Calculated properties

When V3Si (Pm-3n) is measured, the volume is 13.03 Å³/atom (diffraction). GGA-PBE gives A15 V3Si (space group Pm-3n) a volume of 13.0 Å³/atom.

PET-OMat-S (machine-learned potential) gives ordered SnS1.25Se0.75 (space group Cm) (-0.5% biaxial strain in the (001) plane) a volume of 25.4 Å³/atom.

GGA-PBEsol gives Mn2SrAs2 (space group P-3m1) (remark: not the ground state) a volume of 19.6 Å³/atom.

GGA-PBE gives Li2H2PCl (space group Pm) a volume of 14.9 Å³/atom.

GGA-PBE gives WTaN2 (space group P3m1) (-1% uniaxial strain along [0001]) a volume of 12.6 Å³/atom.

In the lab, BiSCl (Pnma) shows a volume of 25.79 Å³/atom (diffraction). r²SCAN+D3(BJ) predicts that demicheleite-(Cl) (bismuth sulfide chloride) has a volume of 25.7 Å³/atom.

GGA-PBEsol gives ordered In0.5Ga0.5P0.5Sb0.5 (space group P3m1) (-1.2% biaxial strain in the (0001) plane) a volume of 26.4 Å³/atom.

GGA-PBEsol gives TaSiC2 (space group P6_3mc) (+3.6% biaxial strain in the (0001) plane) a volume of 12.7 Å³/atom.

In experiments on unstrained CuCl (F-43m), the volume is 19.90 Å³/atom (diffraction). GGA-PBE predicts that zinc-blende cuprous chloride (space group F-43m) (-0.75% biaxial strain in the (110) plane) has a volume of 19.8 Å³/atom.

In the lab, MnS (F-43m) shows a volume of 21.95 Å³/atom (diffraction). GGA-PBEsol predicts that manganese monosulfide (space group R-3m) has a volume of 15.9 Å³/atom.

Experiment gives LiCoO2 (R-3m) a volume of 8.04 Å³/atom (298 K, diffraction). GGA-PBE predicts that lithium cobaltate (space group P6_3mc) has a volume of 8.3 Å³/atom.

GGA-PBE gives SnHfPb2O6 (space group P4/mmm) a volume of 14.4 Å³/atom.

As measured, ZrO2 (P42/nmc) has a volume of 11.13 Å³/atom (diffraction). PET-OMat-S+D3(BJ) (machine-learned potential) predicts that zirconium oxide (space group P4_2/nmc) has a volume of 11.3 Å³/atom.

WC predicts that ordered HgTe0.5S0.5 (space group R-3m) has a volume of 23.8 Å³/atom.

GFN1-xTB (tight binding) gives Ga2Al3P3As2 (space group R3m) a volume of 22.1 Å³/atom.

PET-OMat-S (machine-learned potential) gives InHfBaSi2 (space group Cmmm) a volume of 24.6 Å³/atom.

As measured, LiCl (Fm-3m) has a volume of 17.00 Å³/atom (diffraction). MACE-MPA-0 (machine-learned potential) predicts that rock-salt lithium chloride has a volume of 17.4 Å³/atom.

In experiments on BP (F-43m) at ambient pressure, the volume is 11.68 Å³/atom (diffraction). GGA-PBE predicts that boron phosphide (space group P6_3mc) (at 10 GPa) has a volume of 11.1 Å³/atom.

PBE+D3(BJ) gives zinc-blende GaSb (space group F-43m) a volume of 29.4 Å³/atom.

GFN1-xTB (tight binding) predicts that SnGeSi (space group Imm2) (-1.6% biaxial strain in the (100) plane) has a volume of 25.3 Å³/atom.

GGA-PBEsol predicts that ordered W0.5Mo0.5O3 (space group P4cc) (+1% biaxial strain in the (110) plane) has a volume of 13.8 Å³/atom.

SevenNet-0 (machine-learned potential) gives ordered ZnSe0.5Te0.5 (space group R3m) a volume of 26.6 Å³/atom.

GGA-PBE predicts that Sr2HfSnO6 (space group P4/mmm) (at 2.5 GPa) has a volume of 13.9 Å³/atom.

MACE-MPA-0 (machine-learned potential) predicts that Ni4Pt3Ge3Si (space group P3m1) (+1.6% biaxial strain in the (0001) plane) has a volume of 14.5 Å³/atom.

GGA-PBEsol gives VZrTi2Si4 (space group Pmmm) a volume of 14.6 Å³/atom.

PBE+D4 gives ordered AlAs0.5Sb0.5 (space group P3m1) a volume of 26.0 Å³/atom.

GGA-PBE gives ZnBi2SiO6 (space group R3) a volume of 12.2 Å³/atom.

DFT-LDA gives MgZnO2 (space group P3m1) (-1.6% uniaxial strain along [0001]) a volume of 11.5 Å³/atom.

As measured, RhGe (Pnma) has a volume of 15.01 Å³/atom (diffraction). MACE-MPA-0 (machine-learned potential) gives rhodium germanide (space group Pnma) a volume of 15.5 Å³/atom.

PET-OMAD-S (machine-learned potential) predicts that HfTi7N4 (space group Imm2) has a volume of 12.4 Å³/atom.

Measurements on SiS2 (I-42d) find a volume of 21.34 Å³/atom (diffraction). PBE+D3(BJ) predicts that tetragonal silicon disulfide has a volume of 21.2 Å³/atom.

Experiment gives CsPbF3 (Pm-3m) a volume of 22.12 Å³/atom (diffraction). MACE-MPA-0 (machine-learned potential) gives cubic perovskite cesium lead trifluoride a volume of 23.7 Å³/atom.